DFT results

r²SCAN predicts that TiBiSe2 in P-6m2 has a density of states within about 0.2 eV of the Fermi level of 0.309 states/eV per atom, a mean Fermi velocity of 6.766 10⁵ m/s and a largest spin moment on one atom of 0.722 μB.
HSE06 gives a (11-20)-oriented surface of RbScS2 in R-3m, rhombohedral (film 7.6 angstroms in thickness) a calculated smallest direct gap of 3.248 eV.
vdW-DF3-opt2 gives a (110)-oriented surface of Ta8Cr in I4/mmm, tetragonal (film 13.8 angstroms in thickness) a work function of 4.95 eV.
r²SCAN gives the (010) surface of RbTlAu2I4 in I222 (8.5 Å film) an ionization energy of 5.94 eV.
GGA-PBEsol predicts that CaRhAsF in P4/nmm has a density of states within about 0.4 eV of the Fermi level of 0.477 states/eV per atom.
GGA-PBEsol gives neutral Ag_Al (site 2 of 3) in Sr2AuAg3Al4 in P-4m2, tetragonal (relative to the pure elements, supercell of 30 atoms) a formation energy of 0.51 eV.
r²SCAN gives a (100)-oriented surface of NbRu5 in Cmmm, orthorhombic (film 5.7 angstroms in thickness) a mean distance to the nearest neighbour of 2.628 Å, a distance between the film's outermost nuclei of 3.752 Å and a shortest distance between two atoms of 2.606 Å.
r²SCAN+SOC predicts that neutral Zn_Pt in Pt2PdZn4 in I4/mmm, tetragonal (28-atom simulation cell) has a density of states within about 0.4 eV of the Fermi level of 0.278 states/eV per atom.
GGA-PBEsol predicts that Ti3MoAlCo in Amm2, orthorhombic has a formation energy of -0.31 eV/atom.
HSE12s gives titanium trichloride (TiCl3) in C2/c, monoclinic (remark: doubtful: the cells may differ in a second way, such as a distortion that only some of them made, so their differences needn't come from the stated change) a calculated band gap of 2.69 eV.
HISS gives Nb_Zr in Ba2ZrTiO6 in Fm-3m, cubic (1 of 4 replaced) a calculated widest gap near the Fermi level of 4.204 eV and a calculated gap between filled and empty levels of 0.000 eV. In experiments on undoped Ba2ZrTiO6 (alloy, Pm-3m), the band gap is 3.3 eV (diffuse reflectance).
GGA-PBEsol gives neutral Sb_Se in a sheet of SbSe2 (48-site supercell, μ_Se at the Se-rich limit) (remark: doubtful) a formation energy of 0.31 eV.
GGA-PBEsol predicts that Rb2LiAlF6 in P-3m1 (remark: without LO-TO splitting) has a highest zone-center phonon frequency of 686 cm-1.
HSE06 gives Zr_Y in YRh2PtB in P2/m, monoclinic (1 of 6 replaced) a substitution energy of 0.97 eV.
GGA-PBEsol gives Ba5SrSO5 in Cm, monoclinic an energy of mixing from Ba5SrO6 and Ba5SrS6 in the C2/m structure of 55.50 meV/atom.
WC predicts that a (110)-oriented surface of ScCuSnS3 in Cmc21, orthorhombic (film 10.8 angstroms in thickness) has an ionization energy of 5.17 eV.
r²SCAN predicts that Ga_Al in Pt2PdAl in P4/mbm, tetragonal (1 of 8 replaced) has a substitution energy of 0.85 eV.
HISS+SOC predicts that a (010)-oriented surface of Rb2AgNbS4 in Fddd, orthorhombic (film 16.9 angstroms in thickness) has a calculated smallest direct gap of 2.935 eV.
BEEF-vdW gives GdCoSi3 in I4mm, tetragonal a density of states within about 0.2 eV of the Fermi level of 0.339 states/eV per atom, a spin polarisation near the Fermi level of -12.29 % and a largest spin moment on one atom of 6.718 μB.
r²SCAN gives Ge_Si (10-fold site) in Y5Si3 in Fmmm, orthorhombic (1 of 12 replaced) a substitution energy of -0.42 eV.
r²SCAN+rVV10 gives rutile-type zirconia in P42/mnm, tetragonal a calculated widest gap near the Fermi level of 4.099 eV and a calculated gap between filled and empty levels of 4.099 eV. Experiment gives ZrO2 (phase not stated) a band gap of 5.8 eV.
HSE06 gives a (11-20)-oriented surface of YAgAl in P-6m2, hexagonal (film 11.4 angstroms in thickness) (remark: doubtful: the cells may differ in a second way, such as a distortion that only some of them made, so their differences needn't come from the stated change) a work function of 3.80 eV.
r²SCAN+rVV10 predicts that HfMn2Ga5 in C2/m, monoclinic has a density of states within about 0.4 eV of the Fermi level of 0.343 states/eV per atom, a spin polarisation near the Fermi level of -14.62 % and a largest spin moment on one atom of 3.272 μB.
optB88-vdW gives a (100)-oriented surface of orthorhombic silver indium selenide (film 14.6 angstroms in thickness) an ionization energy of 5.69 eV.